Crystal  Space group  Case  experiment  Theory  Remark  Result
cubic BaSnO3  Pm-3m  at 20 GPa  -  GGA-PBEsol  doubtful  reciprocal of the direction-averaged inverse hole effective mass 0.903 m0
rutile-type SiO$_2$  -  -3.6% uniaxial deformation along [110]  SiO2 (amorphous): electron mass = 0.5 m_e (film, tunnelling effective mass, thermally grown thin oxide, Fowler-Nordheim tunnelling)  LDA  -  conduction-band effective mass 0.46 m0
Co-Ru-Al compound CoRuAl$_2$  P4/mmm, #123  -  -  GGA-PBE  -  calculated band gap E$_g$ 0.00 eV
B2 ZrRu  -  -  -  WC  -  N(E) within ~0.4 eV of E$_F$ 0.378 states/eV per atom
ordered Sn$_{0.5}$Ge$_{0.5}$O$_2$  Cmmm, #65  -  -  r²SCAN  -  calculated E$_g$ (direct) 1.731 eV
molybdenum tantalum carbide MoTaC$_2$  P$\bar{3}$m1, #164  -  -  r²SCAN  -  lowest Γ-point phonon frequency excluding acoustic modes (imaginary reported as negative) 141.9 cm^-1
Al3P2As  I-4m2  -  -  GGA-PBE  doubtful: it includes the strain energy of another functional's geometry  enthalpy of formation -0.58 eV atom⁻¹
calcite-type MgCO$_3$  -  -0.8% isotropic strain within the (10$\bar{1}$0) plane  -  TPSS  -  calculated band gap E$_g$ 5.30 eV
Pd2Cd3  P-3m1  -  -  LDA  -  bulk modulus B$_0$ 122 GPa
half-Heusler ScAuSn  -  -  -  SCAN  doubtful: it includes the strain energy of another functional's geometry  enthalpy of formation -1.06 eV atom⁻¹
rock-salt BaSe  Fm-3m  -2% biaxial strain in the (001) plane  unstrained BaSe (Fm-3m): band gap = 3.6 eV  GW (G0W0 from PBE)  -  calculated band gap E$_g$ 2.98 eV
δ-HAlO$_2$  Pmn2$_1$, #31  -  -  HSE06@PBE  -  calculated E$_g$ (direct) 7.979 eV